compound & symmetry & case & functional & remark & result & measured \\
\hline
Ca2N & R-3m & at 3 GPa & DFT-PBE & - & N(E) within ~0.2 eV of E$_{F}$ 0.308 states/eV per atom; Fermi velocity averaged over the Fermi surface 4.495 10⁵ m/s; directionally averaged bare plasma frequency 2.750 eV; intraband plasma frequency ω$_{p}$ (E ∥ ab) 3.276 eV; free-carrier plasma energy in the c direction 1.109 eV; direction-averaged ρλ 29.73 10⁻¹⁶ Ω m² & Ca2N (R-3m) at ambient pressure: plasma energy = 2.78 eV (Drude-Lorentz fit to reflectivity) \\
rhombohedral Li$_{5}$Cd$_{2}$ & R$\bar{3}$m & - & DFT-r2SCAN & - & volume 18 Å3/atom & - \\
trigonal La$_{3}$Cd$_{2}$Hg & P$\bar{3}$m1 & - & WC & doubtful: it includes the strain energy of another functional's geometry & formation energy referenced to the Pm$\bar{3}$m phases of LaCd and LaHg 1.530 meV atom⁻¹ & - \\
trigonal Ge$_{3}$Si & P3m1 & -4.5% biaxial strain parallel to (0001) & DFT-r2SCAN & - & strain along the (0001) plane normal 1.355 % & - \\
wurtzite InN & - & +2.4% biaxial strain parallel to (0001) & GFN1-xTB (tight binding) & - & strain energy 8.057 meV atom⁻¹; mean in-plane normal stress in the tension-positive convention 3.012 GPa & - \\
B3 BeSe & - & - & DFT-PBE & - & electron effective mass m* 0.35 mₑ & - \\
B2 CoAl & Pm-3m & - & DFT-PBEsol & - & intrinsic resistivity at 300 K 4 micro-ohm cm & resistivity = 14 μΩ cm (295 K) \\
tetragonal TiMoC & I4$_{1}$md & - & optB88-vdW & - & volume 13 Å3/atom & - \\
face-centered cubic Ti & - & -0.8% biaxial strain parallel to (111) & DFT-PBEsol & - & unit-cell parameter a 4.044 Å; ρ 4.808 g cm⁻³; average nearest-neighbor distance ⟨d$_{NN}$⟩ 2.846 Å; minimum distance from Ti to its nearest neighbors 2.846 Å; largest Ti–ligand distance in the first coordination shell 2.873 Å; strain along the (111) plane normal 0.646 % & Ti (fcc, Fm-3m): a = 4.02 Å (film, nanostructure, nanocrystalline, initial growth stage, ion-beam sputtered); unstrained Ti (P63/mmc): density = 4.55 g/cm³ (given as specific gravity) \\
CsCl-type RhIn & - & - & DFT-PBEsol & - & N(E) within ~0.2 eV of E$_{F}$ 0.551 states/eV per atom; Fermi velocity averaged over the Fermi surface 3.840 10⁵ m/s; directionally averaged bare plasma frequency 5.002 eV; direction-averaged ρλ 11.87 10⁻¹⁶ Ω m² & - \\
alpha-Ga2O3 & R-3c & - & PET-OMAD-S (machine-learned potential) & without LO-TO splitting & highest optical phonon frequency at Γ 665 cm-1 & Ga2O3 (corundum, R-3c): highest zone-centre phonon = 686.7 cm⁻¹ (film, Raman scattering) \\
cubic NaAlSi & F$\bar{4}$3m & - & DFT-PBEsol & - & ΔE$_{f}$ 0.1 eV atom⁻¹ & - \\
rhombohedral CSi$_{7}$ & R3m & - & DFT-PBEsol & - & ρ 2.468 g cm⁻³; average nearest-neighbor distance ⟨d$_{NN}$⟩ 2.180 Å; unit-cell parameter a 3.656 Å; c-axis length 36.38 Å; average distance from the C site to its 4 nearest neighbors 2.112 Å & - \\
tetragonal TiH$_{2}$ & P4$_{2}$/mnm & - & DFT-PBE & - & N(E) within ~0.2 eV of E$_{F}$ 0.335 states/eV per atom; ΔE vs. fluorite phase 213.7 meV atom⁻¹ & - \\
monoclinic Al$_{3}$InN$_{4}$ & Cm & - & DFT-PBEsol & - & VRH shear modulus G 94.50 GPa; Hill Young's modulus E$_{H}$ 241.6 GPa; ω$_{max}$(Γ) of the simulation cell 727.8 cm-1; formation energy referenced to the P63mc phases of InN and AlN 74.00 meV atom⁻¹; Voigt-Reuss-Hill Poisson ratio ν$_{VRH}$ 0.278; H$_{V}$ (empirical estimate) 14.27 GPa & - \\
AlB2-type ZrB2 & P6/mmm & at 2.5 GPa & DFT-r2SCAN & - & intrinsic resistivity at 300 K 5 micro-ohm cm & ZrB2 (P6/mmm) at ambient pressure: resistivity = 9 μΩ cm \\
trigonal RhCuAl$_{2}$ & P3m1 & at the lattice parameters of AgCuAl$_{2}$ & DFT-PBE & - & Fermi velocity averaged over the Fermi surface 5.385 10⁵ m/s & - \\
D022 VAl3 & I4/mmm & -2.4% uniaxial strain along [110] & DFT-r2SCAN & - & lowest Γ-point phonon frequency excluding acoustic modes (imaginary reported as negative) 232.1 cm-1 & - \\
Ag & Fm-3m & - & DFT-PBE & - & volume 18 Å3/atom & volume = 17.06 Å³/atom (diffraction) \\
cubic HfNi$_{2}$Sn & Fm$\bar{3}$m & at the lattice parameters of TiNi$_{2}$Sn & r2SCAN+rVV10 & - & N(E) within ~0.2 eV of E$_{F}$ 0.448 states/eV per atom; Fermi velocity averaged over the Fermi surface 4.444 10⁵ m/s; largest on-site spin moment 0.000 μ_B & - \\
tetragonal KMgSb & P4/nmm & - & PET-OMAD-S (machine-learned potential) & - & volume 31 Å3/atom & volume = 31.65 Å³/atom (diffraction) \\
hcp Y & - & +1.5% biaxial strain parallel to (0001) & AM05 & without LO-TO splitting & highest optical phonon frequency at Γ 161 cm-1 & - \\
3C-SiC & - & +3% (110) biaxial strain, out-of-plane dimension fixed & DFT-PBEsol & - & average nearest-neighbor distance ⟨d$_{NN}$⟩ 1.911 Å; minimum distance from Si to its nearest neighbors 1.911 Å; largest Si–ligand distance in the first coordination shell 1.937 Å & - \\
tetragonal MgGeAs$_{2}$ & I$\bar{4}$2d & - & PET-OMAD-S (machine-learned potential) & - & incompressibility 55 GPa & - \\